crystal  symmetry  case  theory  remark  result  experimental value
Al2As2GaSb  #119  -  PET-MAD-S 1.6 (machine-learned potential)  -  bulk elastic modulus 61 GPa  -
AgAlMgTe3  #8  -  HSE06  -  V/N 32 Å3/atom  -
AgScSe2  R-3m  -  PBEsol  without LO-TO splitting  highest-frequency Γ mode without LO–TO splitting 239 1/cm  -
CuS7SnY3  #173  -  r2SCAN  -  lowest zone-center optical phonon frequency (negative if imaginary) 45.58 1/cm; average electronic part of the relative permittivity 7.068; directionally averaged long-wavelength refractive index 2.659  -
Br6GeNa2Sr  #146  -  r2SCAN  -  lowest zone-center optical phonon frequency (negative if imaginary) 49.26 1/cm  -
SC16 GaAs  Pa-3  +2.25% biaxial strain in the (111) plane  BEEF-vdW  -  V/N 23 Å3/atom  unstrained GaAs (F-43m): volume 22.59 Å³/atom (diffraction)
FeB-type SiTi  -  +0.5% biaxial strain in the (001) plane  r2SCAN  -  a-axis lattice constant 6.539 angstrom; b-axis lattice constant 3.652 angstrom; lattice parameter c 4.975 angstrom; density ρ 4.247 g/cm3; mean distance to the closest neighbouring atom 2.479 angstrom; smallest first-neighbour distance of titanium 2.562 angstrom  SiTi (Pnma): a = 6.55, b = 3.64, c = 4.99 Å (published cell of synthetic SiTi, on the paper's own axes); unstrained SiTi (Pnma): density 4.21 g/cm³ (X-ray)
Ga4HfSb4Sc3  #107  -  PBEsol  -  bulk elastic modulus 74 GPa  -
Ba2Zn2AsSbF2  P4mm  -  LDA  doubtful: it includes the strain energy of another functional's geometry  heat of formation -1.9 eV per atom  -
CaYSb  P4/nmm  -  r2SCAN  -  heat of formation -1.0 eV per atom  -
CaAuZn2  R3m  -  PET-MAD-S 1.6 (machine-learned potential)  -  lowest zone-center optical phonon frequency (negative if imaginary) 49.48 1/cm  -
BeNaAgSiSe4  I-4  -2.4% uniaxial strain along [110], other dimensions held  MACE-MPA-0+D3(BJ) (machine-learned potential)  doubtful: it relaxed to a cell whose proportions differ from the given one's by over 8%  strain energy 2.329 meV atom⁻¹; σ_uniaxial (tensile > 0) -1.470 GPa  -